Calculated properties

RPBE run on Ag1 Ba6 In1 in P-6m2, #187 finished: computed bandgap = 0.00 eV
PBEsol run on S1 Se1 W1, freestanding sheet finished: computed bandgap = 1.82 eV
PBE run on CoCu in Pmm2, -0.75% biaxial strain in the (001) plane finished: computed bandgap = 0.00 eV
GW (G0W0@PBE) run on tetragonal scheelite NaO4I finished: computed bandgap = 4.32 eV
PBEsol run on Ba3 O9 Ti2 Zr1 in Cmmm, #65 finished: computed bandgap = 1.95 eV
vdW-DF-cx run on Mo1 S2 Ta1 Te2 in P-6m2, #187, +0.8% [0001] uniaxial strain finished: computed bandgap = 0.00 eV
GLLB-SC run on Ga5AlAs6 in P3m1 finished: computed bandgap = 0.74 eV
r2SCAN run on Br3 Cs1 Hg1 in P6_3/mmc, #194 finished: computed bandgap = 1.96 eV [expt.: Br3 Cs1 Hg1 (trigonal noncentrosymmetric, P32): band gap = 3.0 eV (powder, UV-vis diffuse reflectance)]
AM05 run on SrNi2Ge2 in I4/mmm finished: computed bandgap = 0.00 eV [expt.: band gap = 0 eV (ThCr2Si2 type, a metal, no gap)]
PBE0@PBE run on Se1 Te3 W2 in P-3m1, #164 finished: computed bandgap = 1.60 eV
GW (G0W0@PBE) run on Al1 Ga1 N2 in P3m1, #156, P3m1 site ordering, fraction of unlike pairs = 17% finished: computed bandgap = 3.71 eV
HSE06@PBE run on Hf2 S1 Se5 Zr1 in P3m1, #156, (0001) biaxial strain, ε = +0.5% finished: computed bandgap = 1.13 eV
PBE run on S1 Se7 W4 in Cm, #8, (001) biaxial strain, ε = -1% finished: computed bandgap = 0.80 eV
vdW-DF-cx run on Al2 Ga1 In1 Se6 in P-3m1, #164, (10-10) biaxial strain, ε = -1.5% finished: computed bandgap = 0.00 eV
r2SCAN run on Ag1 F6 Na5 in P2/m, #10, +2.4% [100] uniaxial strain finished: computed bandgap = 3.07 eV
r2SCAN run on Ba2TiSnO6 in P4/mmm, +1% biaxial strain in the (110) plane finished: computed bandgap = 2.83 eV
PBE run on quartz (silica) in P3_221, #154 finished: computed bandgap = 5.85 eV [expt.: band gap = 9.0 eV (quartz, approximate)]
RPBE run on HZO (HfZrO4) in P2_12_12, #18 finished: computed bandgap = 4.20 eV
PBEsol run on cubic barium stannate in Pm-3m, #221, +0.75% [110] uniaxial strain finished: computed bandgap = 0.79 eV [expt.: unstrained BaSnO3 (cubic perovskite, Pm-3m): band gap = 2.95 eV (single crystal, optical transmission)]
r2SCAN run on Hf1 O6 Pb2 Ti1 in Pmm2, #25 finished: computed bandgap = 2.76 eV
PBEsol run on Cd3Bi2 in Pn-3m, on the lattice of Cd3Sb2 finished: computed bandgap = 0.00 eV
PBE run on Ba1 Nb2 O6 Sr1 in P4/mmm, #123, (100) biaxial strain, ε = +1% finished: computed bandgap = 0.00 eV
revPBE+D3(BJ) run on CaGa2Si2O8 in P-3c1 finished: computed bandgap = 4.03 eV
PBEsol+SOC run on Mo3 Si2 Zr3 in R32, #155, (0001) biaxial strain, ε = +2% finished: computed bandgap = 0.00 eV
r2SCAN run on tetragonal double perovskite Sr2CdWO6 in I4/m, #87 finished: computed bandgap = 3.57 eV
LDA (VWN) run on SnMoS4 in P-6m2 (remark: doubtful: the gap is so narrow that the bands may be crossed or inverted) finished: computed bandgap = 0.03 eV
HSE06@PBE run on LiNbO3-type magnesium metasilicate finished: computed bandgap = 7.00 eV [expt.: MgSiO3 (enstatite, Pbca): band gap = 8.8 eV (300 K, normal-incidence specular reflectance)]
HSE06@PBE run on Al3 La2 O9 Y1 in Cmmm, #65, (001) biaxial strain, ε = +3% finished: computed bandgap = 4.44 eV
PBEsol+D3(BJ) run on Mg2 N4 Si1 Sn1 in I-4, #82, at a pressure of 8 GPa finished: computed bandgap = 2.52 eV
HSE06@PBE run on yttrium chloride (YCl3), freestanding sheet, strained +0.75% along both in-plane axes finished: computed bandgap = 6.78 eV
GW (G0W0@PBE) run on half-Heusler yttrium platinum antimonide finished: computed bandgap = 0.68 eV [expt.: band gap = 0.16 eV (high-temperature resistivity)]
PBE run on vacancy-ordered double perovskite Cs2SnCl6 in Fm-3m, -3% biaxial strain in the (110) plane finished: computed bandgap = 2.57 eV [expt.: unstrained Cs2SnCl6 (cubic vacancy-ordered perovskite, Fm-3m): optical gap = 4.4 eV (powder, optical absorption)]